Computed values

Compound, Space group, Case, experiment, Functional, Volume [Å³/atom]
LiMg3Au4Ge4, I-42m, no spin, -, DFT-r2SCAN, 19.4
β-MnS, "F-43m, cubic", -, volume 21.95 Å³/atom (diffraction), r2SCAN+rVV10, 21.0
YMnH8, "Fm-3m, cubic", -, -, DFT-PBEsol, 6.2
Y4NbTe5, I4/m, -, -, DFT-r2SCAN, 28.6
AgScP2Se6, P-31c, -, -, HSE06+D3, 22.9
Cs2OsO2F4, I4/mmm, -, -, r2SCAN+rVV10, 19.8
KIn2P2, "P2/m, monoclinic", -, -, DFT-r2SCAN, 28.5
BaAcTe2, P63/mmc, -, -, DFT-PBEsol, 38.4
V3Ru3Si2, R32, -, -, r2SCAN+rVV10, 12.8
RbSb(BF4)F3, "R3, rhombohedral", -, -, DFT-r2SCAN, 16.9
CsCdP, "P-6m2, hexagonal", -, -, DFT-HSE06, 32.9
Zn2BeO3, "Cmc2_1, orthorhombic", -, -, DFT-HSE06, 9.9